First-principles data

Within r2SCAN+rVV10, NaSnBr₃ (R3c, No. 161) is found to have a crystal density of 3.91 g/cc, a decomposition energy ΔE_d (compound minus competing phases) of 32 meV/atom and a cohesive energy of 3.00 eV/atom. Within PBE, Li₂CuSiP (R3m, No. 160) is found to have a formation energy of -0.32 eV/atom. Within HSE06, CsTaO₃ (R3m, No. 160) is found to have a calculated electronic band gap of 4.72 eV. Within r2SCAN, CaGeN₂ (Pna2₁, No. 33) is found to have a crystal density of 4.31 g/cc, a decomposition energy ΔE_d (compound minus competing phases) of 9 meV/atom and a cohesive energy of 4.68 eV/atom. NaLaSe₂ (R3̄m, No. 166) was studied in r2SCAN+rVV10, where its magnetization M equals 0.00 μB per atom. Within r2SCAN, ThSi2N4 (I-4) is found to have a formation energy of -1.44 eV/atom. Within r2SCAN, PtZnSi (P4/nmm, No. 129) is found to have a crystal density of 9.71 g/cc, a cohesive energy of 4.43 eV/atom and a N(E_F) of 0.337 per eV per atom. Sr₂NBr (R3̄m, No. 166) was studied in r2SCAN, where its volume per atom equals 24.5 Å^3/atom. Experiment gives Sr2NBr (R-3m) a volume of 24.37 Å³/atom (diffraction). MgO (Fm-3m) was studied in r2SCAN, where its crystal density equals 3.60 g/cc, its decomposition energy ΔE_d (compound minus competing phases) equals -1570 meV/atom and its cohesive energy equals 5.25 eV/atom. Measurements on it find a density of 3.58 g/cm³ (periclase, 298 K) and a cohesive energy of 5.1879 eV per atom (cubic, 0 K). half-Heusler HfIrSb (F-43m) (temperature: 300, carriers: electrons, doping: 19) was studied in r2SCAN's bands with HSE06's correction to the gap (with spin-orbit coupling), where its calculated band gap with SOC equals 1.52 eV. Al₃SiCN₃ (Pmn2₁, No. 31) was studied in r2SCAN+D4, where its formation energy equals -1.32 eV/atom. Na₆O₂(O₂) (P1̄, No. 2) was studied in r2SCAN+rVV10, where its calculated electronic band gap equals 2.77 eV.